Crystal; Symmetry; Functional; Incompressibility [GPa]; expt.
ordered InAlSe2.5S0.5; C2; PET-MAD-S 1.6 (machine-learned potential); 76; -
ordered Ge0.25Sn0.25Si0.5O2; P2/m; PBEsol; 251; -
B2 AlCo; Pm-3m; PBEsol; 195; bulk modulus = 162 GPa
Zr2PtNi intermetallic; P21/m; MACE-MPA-0 (machine-learned potential); 134; -
cobalt nickel silicide CoNi3Si2; P21/m; MACE-MPA-0 (machine-learned potential); 193; -
W3GeSi5; Cm; PET-OMAD-S (machine-learned potential); 210; -
RhCo intermetallic; P63/mmc; PET-OMat-S (machine-learned potential); 133; -
MgPbSSe; R3m; PET-OMat-S (machine-learned potential); 56; -
Sn2GeSi; Pmm2; PBE+D3(BJ); 48; -
ordered In0.6Ga0.2Al0.2Sb; Pm; PET-OMAD-S (machine-learned potential); 46; -
titanium molybdenum silicide TiMoSi2; P-6m2; PET-OMat-S (machine-learned potential); 160; -
InGaSb2; P3m1; PBE; 39; -
Mo2S3Te; Cm; PET-OMat-S+D3(BJ) (machine-learned potential); 57; -
SiGe3C4; Pm-3m; PBE; 181; -
ordered Ta0.5Nb0.5P; Pc; PBEsol; 212; -
Cr3Si-type Mo3Pt; -; EAM (force field); 260; -
zinc-blende aluminum nitride; -; r2SCAN; 210; AlN (wurtzite, P63mc): bulk modulus = 210 GPa (derived from measured elastic constants)
palladium nickel silicide PdNiSi2; P21/m; MACE-MPA-0 (machine-learned potential); 158; -
chromium molybdenum silicide Cr2MoSi; Ama2; MACE-MPA-0 (machine-learned potential); 241; -
cesium nickel chloride (CsNiCl3); P63/mmc; r2SCAN+rVV10; 23; bulk modulus = 22 GPa (295 K, from ultrasonic elastic constants)
barium tin titanium oxide Ba2SnTiO6; P4/mmm; PBEsol; 164; -
L10 CuNi; P4/mmm; MEAM (force field); 165; -
IrSbS; Pmn21; PET-OMAD-S (machine-learned potential); 138; -
zinc-blende Si0.5Ge0.5; -; PET-MAD-S 1.6 (machine-learned potential); 78; -